Compound	Symmetry	System	Method	Remark	Result	observed
MgZnF4	-	(100)-oriented film, ~13 Å thick ({110} of the parent tetragonal lattice), outermost F replaced by Br	PBE+U	-	ionization potential (IP) 5.38 eV	-
L12 Ni3Ga	-	-	LDA	-	DOS near EF (about ±0.4 eV) 1.029 states/eV per atom; maximum spin magnetic moment on a single atom 0.000 μB	-
(11-20)-oriented InGaSb2 surface	P3m1	d_slab = 6.7 Å	PBEsol	-	mean nearest-neighbour distance 2.684 Å; vertical distance between the film's topmost and bottommost nuclei 5.105 Å; minimum interatomic distance 2.619 Å	-
(10-10)-oriented Cd6S3TeSe2 surface	P31m	d_slab = 13.0 Å	CHGNet 0.3.0 (machine-learned potential)	-	surface energy γ 0.15 J/m²	-
rocksalt tin selenide	Fm-3m	-	optB88-vdW	-	computed energy separation between the highest filled and lowest empty states 0.031 eV	-
(110)-oriented L21 Co2FeAl surface	-	d_slab = 4.0 Å	WC	-	DOS near EF (about ±0.2 eV) 1.038 states/eV per atom; spin polarization around the Fermi energy -50.08 %; maximum spin magnetic moment on a single atom 2.683 μB	-
(010)-oriented GeSnO4 surface	Cmmm	d_slab = 10.0 Å	TPSS	-	computed Eg^dir 1.224 eV	-
Ca3CdF8	Pm-3m	-	LDA	-	volume 12.5 A^3/atom	-
ThCr2Si2-type BaRh2As2	I4/mmm	(101) surface, 7.7 Å film	PET-OMAD-S (machine-learned potential)	-	surface energy γ 0.90 J/m²	-
4H-germanium	-	-	MACE-MPA-0 (machine-learned potential)	-	volume 23.5 A^3/atom	Ge (Fd-3m): volume 22.63 Å³/atom (298 K, diffraction)
(110)-oriented OsRhAl2 surface	Fm-3m	d_slab = 16.9 Å	PBEsol	-	WF 4.97 eV	-
Ge4S2SeTe	Pm	freestanding sheet, 2-layer slab	LDA	doubtful	EA 3.89 eV	-
Ge2SSe	P21/m	freestanding sheet, 2-layer slab	rev-vdW-DF2	-	ionization potential (IP) 4.84 eV	Ge2SSe (alloy, Pnma): ionisation energy 5.6 eV (XPS)
(100)-oriented PbSi4Ge5 surface	I-4m2	d_slab = 4.1 Å	PBE	-	surface energy γ 0.63 J/m²	-
Ag2Al5	R-3m	(11-20) surface, 7.2 Å film	r²SCAN	-	DOS near EF (about ±0.2 eV) 0.312 states/eV per atom	-
delta′-dititanium nitride	-	O atom occupying a N lattice site (O_N), site fraction 1/10	PBEsol	-	DOS near EF (about ±0.4 eV) 0.480 states/eV per atom	-
(010)-oriented In6P5As surface	Cm	d_slab = 12.5 Å	PBEsol	-	mean nearest-neighbour distance 2.532 Å; vertical distance between the film's topmost and bottommost nuclei 10.96 Å; minimum interatomic distance 2.509 Å	-
iron triantimonide (FeSb3)	Im-3	neutral vacant Sb site (Va_Sb), supercell size: 32 atoms	PBE	-	DOS near EF (about ±0.4 eV) 0.743 states/eV per atom; spin polarization around the Fermi energy -42.75 %; cell spin magnetic moment 5.457 μB; maximum spin magnetic moment on a single atom 1.517 μB	-
BaAlSiH	P3m1	(11-20) surface, 8.6 Å film	PBEsol	-	computed bandgap energy 0.50 eV	-
(111)-oriented Cu3Au-type TaIr3 surface	-	d_slab = 4.5 Å	r²SCAN	-	DOS near EF (about ±0.2 eV) 1.124 states/eV per atom	-
Sb4SSe3Te2	Cm	-	HSE06@PBE	-	computed Eg^dir 0.695 eV	-
(001)-oriented C49 titanium disilicide surface	-	d_slab = 5.3 Å	r²SCAN+rVV10	doubtful: it includes the strain energy of another functional's geometry	surface energy γ 2.02 J/m²	-
In4AlGa3P6As2	Pm	-	GFN1-xTB (tight binding)	-	volume 24.3 A^3/atom	-
cadmoselite (cadmium selenide)	-	(10-10) facet, d_slab = 15.2 Å	MS2	-	EA 4.52 eV	CdSe (hexagonal, P63mc): electron affinity 4.95 eV
(010)-oriented In3P2As surface	Imm2	d_slab = 6.4 Å	PBE	-	ionization potential (IP) 5.02 eV	-
(11-20)-oriented 211 MAX phase Zr2AlC surface	-	d_slab = 6.6 Å	PBEsol	-	mean nearest-neighbour distance 2.290 Å; vertical distance between the film's topmost and bottommost nuclei 4.861 Å; minimum interatomic distance 2.134 Å	-
Hg3Zn3STe5	P3m1	-	PBEsol	-	computed energy separation between the highest filled and lowest empty states 0.000 eV	-
Cs3SnPb2Br9	P-3m1	-	PBE	-	E_f -1.37 eV atom⁻¹	-
CuAg2TeS3Cl	Cm	-	PBE+D3(BJ)	-	volume 22.5 A^3/atom	-
(100)-oriented TiNiAl2 surface	I4/mmm	d_slab = 4.3 Å	LDA	-	DOS near EF (about ±0.2 eV) 1.157 states/eV per atom	-
ZrTiSi2	-	(100)-oriented film, ~8 Å thick, indexed on the ordered crystal's axes, outermost Ti replaced by Hf	PBE	-	mean nearest-neighbour distance 2.526 Å; vertical distance between the top and bottom atoms 5.788 Å; dNN between a substituted site and the rest of the film 2.606 Å	-
gallium arsenide (GaAs)	P3m1	P atom occupying an As lattice site (P_As), site fraction 1/18	PBE+D3(BJ)	doubtful: it includes the strain energy of another functional's geometry	substitutional energy -0.12 eV	-